{"formula": "W4MoCAs4", "sg": "P3m1", "case": "-1.5% isotropic strain within the (11-20) plane", "xc": "DFT-r2SCAN", "a-axis length [angstrom]": 3.205, "lattice parameter c [angstrom]": 16.27, "density ρ [g/cm3]": 12.93, "average nearest-neighbor distance ⟨d_NN⟩ [angstrom]": 2.434, "shortest As nearest-neighbour distance [angstrom]": 2.503, "distance from As to its farthest first-shell neighbor [angstrom]": 2.543}
{"formula": "CrMoN2", "sg": "P-3m1", "xc": "DFT-PBE", "remark": "doubtful", "a-axis length [angstrom]": 2.797, "lattice parameter c [angstrom]": 5.398, "density ρ [g/cm3]": 7.989, "average nearest-neighbor distance ⟨d_NN⟩ [angstrom]": 2.075, "shortest N nearest-neighbour distance [angstrom]": 2.043, "distance from N to its farthest first-shell neighbor [angstrom]": 2.168}
{"formula": "Al2GaP3", "sg": "Imm2", "xc": "DFT-PBEsol", "a-axis length [angstrom]": 3.861, "length of lattice vector b [angstrom]": 11.59, "lattice parameter c [angstrom]": 5.460, "density ρ [g/cm3]": 2.946, "average nearest-neighbor distance ⟨d_NN⟩ [angstrom]": 2.362}
{"formula": "InAl3Sb4", "sg": "Pmm2", "case": "-2.25% biaxial strain in the (100) plane", "xc": "DFT-PBE", "a-axis length [angstrom]": 4.550, "length of lattice vector b [angstrom]": 8.755, "lattice parameter c [angstrom]": 6.167, "density ρ [g/cm3]": 4.615, "average nearest-neighbor distance ⟨d_NN⟩ [angstrom]": 2.679, "shortest In nearest-neighbour distance [angstrom]": 2.812}
{"formula": "SiC (silicon carbide)", "sg": "Pmma", "xc": "DFT-r2SCAN", "a-axis length [angstrom]": 2.597, "length of lattice vector b [angstrom]": 3.418, "lattice parameter c [angstrom]": 4.794, "density ρ [g/cm3]": 3.130, "average nearest-neighbor distance ⟨d_NN⟩ [angstrom]": 1.760, "shortest interatomic distance involving Si [angstrom]": 1.954, "observed": "SiC (6H, P63mc): density 3.22 g/cm³ (ceramic, 298 K, hot-pressed SiC-N grade, minor sintering additives, about 0.6 wt% O)"}
{"formula": "ZrNiAl-type YPdAl", "case": "-2% isotropic strain within the (11-20) plane", "xc": "DFT-PBE", "a-axis length [angstrom]": 7.108, "lattice parameter c [angstrom]": 3.979, "density ρ [g/cm3]": 6.228, "average nearest-neighbor distance ⟨d_NN⟩ [angstrom]": 2.752, "shortest Y nearest-neighbour distance [angstrom]": 2.906, "distance from Y to its farthest first-shell neighbor [angstrom]": 3.294, "observed": "unstrained YPdAl (P-62m): a = 7.22, c = 3.943 Å (300 K, X-ray powder diffraction)"}
{"formula": "α-Bi2SeO5", "case": "+0.8% isotropic strain within the (001) plane", "xc": "PBE+D3(BJ)", "a-axis length [angstrom]": 11.48, "length of lattice vector b [angstrom]": 16.55, "lattice parameter c [angstrom]": 5.501, "density ρ [g/cm3]": 7.334, "average nearest-neighbor distance ⟨d_NN⟩ [angstrom]": 1.954, "shortest Se nearest-neighbour distance [angstrom]": 1.711, "observed": "Bi2SeO5 (Aem2): a = 11.425, b = 16.244, c = 5.487 Å (293 K, diffraction, on the paper's own axes)"}
{"formula": "Y2ScGaN4", "sg": "R3m", "xc": "DFT-PBEsol", "a-axis length [angstrom]": 3.287, "lattice parameter c [angstrom]": 31.43, "density ρ [g/cm3]": 5.901, "average nearest-neighbor distance ⟨d_NN⟩ [angstrom]": 2.285}
{"formula": "CaHfCu7Hg3", "sg": "Pm", "xc": "DFT-PBEsol", "a-axis length [angstrom]": 4.949, "length of lattice vector b [angstrom]": 4.088, "lattice parameter c [angstrom]": 9.700, "density ρ [g/cm3]": 10.75, "average nearest-neighbor distance ⟨d_NN⟩ [angstrom]": 2.551, "β (conventional cell) [degrees]": 95.33}
{"formula": "ordered PbHf0.5Zr0.5O3", "sg": "I4mm", "case": "+1% isotropic strain within the (110) plane", "xc": "DFT-r2SCAN", "a-axis length [angstrom]": 5.845, "lattice parameter c [angstrom]": 8.536, "density ρ [g/cm3]": 8.885, "average nearest-neighbor distance ⟨d_NN⟩ [angstrom]": 2.134, "shortest Hf nearest-neighbour distance [angstrom]": 1.972, "distance from Hf to its farthest first-shell neighbor [angstrom]": 2.272}
{"formula": "NbMoN2", "sg": "P-6m2", "case": "under 10 GPa pressure", "xc": "DFT-PBEsol", "a-axis length [angstrom]": 2.863, "lattice parameter c [angstrom]": 5.633, "density ρ [g/cm3]": 9.005, "average nearest-neighbor distance ⟨d_NN⟩ [angstrom]": 2.163, "shortest Nb nearest-neighbour distance [angstrom]": 2.190, "distance from Nb to its farthest first-shell neighbor [angstrom]": 2.190}
{"formula": "ZrNbCN", "sg": "P4mm", "case": "-3% strain applied along the [001] axis", "xc": "DFT-PBE", "a-axis length [angstrom]": 3.235, "lattice parameter c [angstrom]": 17.63, "density ρ [g/cm3]": 7.567, "average nearest-neighbor distance ⟨d_NN⟩ [angstrom]": 2.190, "shortest Nb nearest-neighbour distance [angstrom]": 2.158, "distance from Nb to its farthest first-shell neighbor [angstrom]": 2.288}
{"formula": "MnV2C2", "sg": "Pbam", "xc": "DFT-PBE", "a-axis length [angstrom]": 5.349, "length of lattice vector b [angstrom]": 5.383, "lattice parameter c [angstrom]": 3.068}
{"formula": "ordered Sn0.75Si0.25O2", "sg": "P2/m", "xc": "DFT-PBE", "a-axis length [angstrom]": 4.654, "length of lattice vector b [angstrom]": 3.124, "lattice parameter c [angstrom]": 9.407, "density ρ [g/cm3]": 6.221, "average nearest-neighbor distance ⟨d_NN⟩ [angstrom]": 1.957, "β (conventional cell) [degrees]": 91.14}
{"formula": "YbNi2SiGe", "sg": "I4mm", "xc": "DFT-PBE", "a-axis length [angstrom]": 4.028, "lattice parameter c [angstrom]": 9.725, "density ρ [g/cm3]": 8.233, "average nearest-neighbor distance ⟨d_NN⟩ [angstrom]": 2.466, "shortest Si nearest-neighbour distance [angstrom]": 2.286, "distance from Si to its farthest first-shell neighbor [angstrom]": 2.524}
{"formula": "LaIn2", "sg": "Imma", "xc": "DFT-r2SCAN", "a-axis length [angstrom]": 4.780, "length of lattice vector b [angstrom]": 7.735, "lattice parameter c [angstrom]": 9.241, "density ρ [g/cm3]": 7.164, "average nearest-neighbor distance ⟨d_NN⟩ [angstrom]": 3.097}
{"formula": "KScNb2O6", "sg": "I-42m", "xc": "DFT-PBEsol", "a-axis length [angstrom]": 5.481, "lattice parameter c [angstrom]": 7.964, "density ρ [g/cm3]": 5.079, "average nearest-neighbor distance ⟨d_NN⟩ [angstrom]": 2.099}
{"formula": "ScIn2GaO6", "sg": "R3", "case": "+2.4% isotropic strain within the (0001) plane", "xc": "DFT-PBE", "a-axis length [angstrom]": 5.510, "lattice parameter c [angstrom]": 14.11, "density ρ [g/cm3]": 5.913, "average nearest-neighbor distance ⟨d_NN⟩ [angstrom]": 2.077, "shortest Ga nearest-neighbour distance [angstrom]": 2.013, "distance from Ga to its farthest first-shell neighbor [angstrom]": 2.143}
{"formula": "ZrPt2Se6", "sg": "P-3m1", "case": "-2.4% isotropic strain within the (0001) plane", "xc": "rev-vdW-DF2", "a-axis length [angstrom]": 3.670, "lattice parameter c [angstrom]": 16.84, "density ρ [g/cm3]": 8.077, "average nearest-neighbor distance ⟨d_NN⟩ [angstrom]": 2.570, "shortest Pt nearest-neighbour distance [angstrom]": 2.510, "distance from Pt to its farthest first-shell neighbor [angstrom]": 2.519}
{"formula": "ordered Ta0.5Nb1.5CN", "sg": "Pmm2", "case": "-0.75% isotropic strain within the (100) plane", "xc": "DFT-PBE", "a-axis length [angstrom]": 3.067, "length of lattice vector b [angstrom]": 5.415, "lattice parameter c [angstrom]": 5.222, "density ρ [g/cm3]": 9.796, "average nearest-neighbor distance ⟨d_NN⟩ [angstrom]": 2.203, "shortest C nearest-neighbour distance [angstrom]": 2.201}
{"formula": "HfTiN", "sg": "Cmmm", "case": "-3% strain applied along the [010] axis", "xc": "DFT-PBEsol", "a-axis length [angstrom]": 6.996, "length of lattice vector b [angstrom]": 7.266, "lattice parameter c [angstrom]": 3.146, "density ρ [g/cm3]": 9.981, "average nearest-neighbor distance ⟨d_NN⟩ [angstrom]": 2.110, "shortest N nearest-neighbour distance [angstrom]": 2.101}
{"formula": "EuCu4Cd2In2", "sg": "P63/mmc", "xc": "PBE+U", "a-axis length [angstrom]": 4.575, "lattice parameter c [angstrom]": 20.75}
{"formula": "Ca2ScNbO6", "sg": "Pmm2", "xc": "DFT-PBEsol", "a-axis length [angstrom]": 3.941, "length of lattice vector b [angstrom]": 7.908, "lattice parameter c [angstrom]": 4.199, "density ρ [g/cm3]": 3.985, "average nearest-neighbor distance ⟨d_NN⟩ [angstrom]": 2.004}
{"formula": "Sc2TaBiN4", "sg": "P-6m2", "xc": "DFT-PBE", "a-axis length [angstrom]": 3.188, "lattice parameter c [angstrom]": 11.24, "density ρ [g/cm3]": 8.996, "average nearest-neighbor distance ⟨d_NN⟩ [angstrom]": 2.262, "shortest Ta nearest-neighbour distance [angstrom]": 2.250, "distance from Ta to its farthest first-shell neighbor [angstrom]": 2.250}